- AuHf₂ (No. 139), (105)-oriented surface: r²SCAN work function 4.0 eV
- Rh₄SrAs₂ (No. 136), (110)-oriented surface: r²SCAN work function 2.6 eV
- 1T-TiTe₂ (No. 164), (0001)-oriented surface: rev-vdW-DF2 work function 5.1 eV; vs experiment: TiTe2 (1T-CdI2 type, P-3m1): work function 5.5 eV ((001) face, very-low-energy electron diffraction)
- W3B (Cmcm), (011) surface: r²SCAN work function 4.7 eV
- RuAuTe₄ (No. 10), (001)-oriented surface: r²SCAN work function 5.1 eV
- 211 MAX phase AlZr₂C, (10-10)-oriented surface: DFT-LDA work function 3.7 eV
- Zr4CuGe (I422), (112) surface: r²SCAN work function 3.5 eV
- ZnPtBa (No. 194), (11-24)-oriented surface: r²SCAN work function 2.8 eV
- TiTaN (Cmmm), (100) surface: r²SCAN work function 3.5 eV
- PdNi₂Hf₂ (No. 127), (310)-oriented surface, treated as non-magnetic: r²SCAN work function 4.3 eV
- Ga₂Ta₃N (No. 213), (310)-oriented surface: r²SCAN work function 4.2 eV
- CdRh₂La₂ (No. 127), (001)-oriented surface: DFT-LDA work function 2.5 eV
- AlLuB₄ (No. 65), (221)-oriented surface: r2SCAN+rVV10 work function 4.2 eV
- NiAgSn2 (P-3m1), (01-12) surface, no spin: r²SCAN work function 4.5 eV
- ZnNi₃B₂ (No. 12), (11-2)-oriented surface, treated as non-magnetic: r²SCAN work function 4.9 eV
- Ga₂Ru₂BaB (No. 123), (001)-oriented surface: r²SCAN work function 1.5 eV
- CuPt₂Ti (No. 139), (110)-oriented surface: r2SCAN+rVV10 work function 4.6 eV
- V₂TaC (No. 63), (010)-oriented surface: r²SCAN work function 4.3 eV
- Ta4VSi3 (I4/mcm), (100) surface: r²SCAN work function 4.5 eV
- WLa₂N₃ (No. 12), (001)-oriented surface: r²SCAN work function 2.1 eV
- Sn₅PbCo₃ (No. 12), (10-1)-oriented surface: r²SCAN work function 4.2 eV
- Fe4Al3 (I4/mmm), (001) surface: r²SCAN work function 3.9 eV
- GaCoMn (No. 164), (10-12)-oriented surface: r²SCAN work function 4.3 eV
- CrNbSc₂C₃ (No. 12), (102)-oriented surface: r²SCAN work function 3.5 eV